First-principles data

| compound | symmetry | theory | shear modulus [GPa] | Young's modulus [GPa] | observed |
|---|---|---|---|---|---|
| AuIrTa₆ | Pm3̄, No. 200 | r²SCAN | 111 | 288 | - |
| Pb₃CdZr₅ | P6₃/mcm, No. 193 | r²SCAN | 57 | 145 | - |
| RaNiO2 | Cmcm | r2SCAN+U | 31 | 82 | - |
| SnCdCu₂Te₂S₂ | C2, No. 5 | r2SCAN+rVV10 | 22 | 60 | - |
| Co₂AsTe₂ | P6₃/mmc, No. 194 | r2SCAN+rVV10 | 30 | 77 | - |
| ullmannite-type IrBiSe | - | r²SCAN | 76 | 191 | - |
| GeAs₂S₆ | R3, No. 146 | r2SCAN+rVV10 | 16 | 40 | - |
| GdRbS₄ | P4/nbm, No. 125 | r2SCAN+rVV10 | 27 | 68 | - |
| spinel MnLu₂Se₄ | - | r²SCAN | 23 | 61 | - |
| Ti₃GeO₈ | Cmmm, No. 65 | r2SCAN+rVV10 | 125 | 320 | - |
| PtCu₂Y₂SrBa₂O₁₀ | C2/m, No. 12 | r2SCAN+U | 54 | 140 | - |
| ThPd₂O₄ | I4₁/a, No. 88 | r²SCAN | 56.4 | 154 | - |
| Al₃CuNb₂ | R3̄m, No. 166 | r²SCAN | 126 | 301 | - |
| CoCa₂Si₂O₇ | P4̄2₁m, No. 113 | r2SCAN+U | 34 | 92 | - |
| RuNi₂ | C2/m, No. 12 | r²SCAN | 116 | 300 | - |
| Hf₂ScN₃ | C2/m, No. 12 | r2SCAN+rVV10 | 190 | 459 | - |
| Hg₄Se₃S | Pmn2₁, No. 31 | r²SCAN | 13 | 37 | - |
| Zn₂CdMgSe₄ | I4̄, No. 82 | r2SCAN+rVV10 | 21 | 57 | - |
| NbTi₄Ge₃ | P3̄1m, No. 162 | r²SCAN | 80 | 203 | - |
| beta-NaFeO2-type MgSiN₂ | - | r²SCAN | 114 | 284 | shear modulus 113 GPa (powder), Young's modulus 281 GPa (ceramic) |
| BiGaO3 | Pcca | r²SCAN | 44 | 114 | - |
| Th₃CeO₈ | R3̄m, No. 166 | r²SCAN | 89 | 233 | - |
| NbCoO₄ | C2/m, No. 12 | r2SCAN+U | 82 | 215 | - |
| La2Pd2Al | C2/c | r²SCAN | 25 | 69 | - |